TaAl12 [Im-3], (001) surface, 7.7 Å film by PET-OMat-S (machine-learned potential) → surface energy γ 1.09 J m-2
InGaPSb [Pmm2] by DFT-PBE → unit-cell parameter a 4.253 Å, lattice parameter b 4.316 Å, lattice constant c 6.124 Å
θ-TaN, (11-20)-oriented surface, 8.9 Å film by DFT-r2SCAN → density of states within about 0.2 eV of the Fermi energy 0.479 states/eV per atom
HfN [P63/mmc] by DFT-r2SCAN → density of states within about 0.2 eV of the Fermi energy 0.220 states/eV per atom, average electron speed at the Fermi level 7.698 10⁵ m/s
Si7C3 [Cm], v_Si^0 (site 7 of 7), 30-atom cell by DFT-PBEsol → density of states within about 0.4 eV of the Fermi energy 0.195 states/eV per atom
BaSrZrTiO6 [F-43m] by DFT (LDA) → electron effective mass m* 0.57 m0
In9AlGa2Se12 [P31m] by PBE+D3(BJ) → V/N 28.0 Å^3/atom
Sn2PtSSe5 [Cm], sheet, 2 layers by DFT (LDA) (remark: doubtful) → ionization potential (IP) 6.08 eV
GaAl7N8 [Pmm2], neutral Al vacancy (site 4 of 5), 32-atom cell by DFT-PBEsol (remark: doubtful: the moment doesn't fit the electron count, so bands are partly filled on this k-mesh) → net magnetic moment of the simulation cell (spin only) 2.5 Bohr magnetons, largest local magnetic moment (spin contribution) 0.438 Bohr magnetons
Fe5Ni2 [C2/m], (100)-oriented surface, 4.1 Å film by DFT-PBEsol → density of states within about 0.2 eV of the Fermi energy 1.195 states/eV per atom, spin polarization near the Fermi level -59.99 %, largest local magnetic moment (spin contribution) 2.724 Bohr magnetons
LiTiO2 [P4/mmm], (110)-oriented surface, 8.4 Å film by DFT-PBE → nearest-neighbor distance averaged over all atoms 1.993 Å, distance between the top and bottom atomic planes of the slab 6.508 Å, shortest interatomic contact 1.989 Å
SnPbGe6Te8 [Cm] by DFT-r2SCAN → V/N 29.6 Å^3/atom
Zr3MoC4 [R-3m] by DFT-r2SCAN → formation energy from the elements -0.80 eV atom⁻¹
PaIr3 [P4/mmm], under +2.4% of biaxial strain in the (001) plane by DFT-PBEsol → unit-cell parameter a 4.134 Å, lattice constant c 3.952 Å
CuPt-ordered In0.5Ga0.5P [R3m], (11-20)-oriented surface, 4.0 Å film by DFT-r2SCAN → ionization potential (IP) 5.76 eV
InGaAsSb [R3m], Be_Ga, 1 in 7 by r²SCAN+rVV10 → density of states within about 0.4 eV of the Fermi energy 0.120 states/eV per atom
ordered Ga0.25Al0.75N [P3m1], (11-20)-oriented surface, 7.9 Å film by HSE06@PBE → calculated minimum direct band gap 3.569 eV [expt.: Ga0.25Al0.75N (alloy, wurtzite, P63mc): band gap 5.25 eV (film, 300 K, deep-UV photoluminescence)]
GeSe2 [I-42d], (110) surface, 10.7 Å film by DFT-PBE → nearest-neighbor distance averaged over all atoms 2.336 Å, distance between the top and bottom atomic planes of the slab 10.82 Å, shortest interatomic contact 2.178 Å
ordered Ga0.5Al0.5N [P3m1], (11-20)-oriented surface, 6.3 Å film by HSE06@PBE → calculated minimum direct band gap 3.552 eV
TiO2 [P6222] by DFT-r2SCAN → calculated VBM–CBM gap 3.90 eV [expt.: TiO2 (anatase, I41/amd): band gap 3.2 eV]
WC-type NbN [P-6m2], (11-20)-oriented surface, 7.3 Å film by PW91 → workfunction 3.67 eV [expt.: NbN (phase not stated): work function 3.92 eV]
rock-salt TiC, (001)-oriented surface, 6.5 Å film by DFT (LDA) (remark: doubtful: it includes the strain energy of another functional's geometry) → surface energy γ 2.22 J m-2 [expt.: TiC (Fm-3m): mean surface energy 1.19 J/m² (polycrystal)]
TiMoGe2Si2 [C2], (100)-oriented surface, 6.3 Å film by DFT-PBEsol → nearest-neighbor distance averaged over all atoms 2.544 Å, distance between the top and bottom atomic planes of the slab 4.601 Å, shortest interatomic contact 2.488 Å
Hf2Ta3 [C2/m] by MS2 → density of states within about 0.2 eV of the Fermi energy 1.296 states/eV per atom